1. HgCd2STe2 [C2, No. 5]: r²SCAN (remark: doubtful) electron effective mass m* 0.34 m_e
2. ordered BaZr0.5Ti0.5O3 [Fm-3m, No. 225], uniaxial [111] strain of -0.75%: optB88-vdW calculated minimum direct energy gap 2.225 eV
3. ordered ZnSn0.5Ge0.5O3 [R3, No. 146]: GGA-PBEsol Debye temperature (elastic) 410.7 K
4. V5Pb [Cmmm]: PBEsol+SOC N(E) within ~0.2 eV of EF 0.922 states/eV per atom
5. fluorite-type SrCl2 [Fm-3m], -2.4% uniaxial strain along [110]: PBEsol+D3(BJ) V/N 26.5 Å3/atom; vs observed: unstrained SrCl2 (Fm-3m): volume 28.23 Å³/atom (diffraction)
6. ordered Mg0.75Cd0.25Te [P-43m, No. 215], uniaxial [111] strain of -0.5%: r²SCAN V/N 34.0 Å3/atom
7. Sc2ZnSnO6 [R3], +1% uniaxial strain along [0001]: GGA-PBEsol strain-induced change in total energy 0.631 meV/atom, uniaxial normal stress (compression negative) 1.763 GPa
8. LuCuSnS3 [P21/m]: HSE V/N 21.4 Å3/atom
9. KAgH2 [C2/m, No. 12]: HSE lowest zone-center optical phonon frequency (negative if imaginary) 29.39 1/cm
10. Cu2SnCl6 [R3, No. 146], +1.5% (0001) biaxial strain: HSE06+D3(BJ) calculated E_gap 2.40 eV
11. InGaBP3 [P6_3mc, No. 186]: GGA-PBEsol lowest zone-center optical phonon frequency (negative if imaginary) 39.29 1/cm
12. Co3Ag2Cu3 [P3m1, No. 156]: r²SCAN total magnetic moment per atom 0.70 μ_B/atom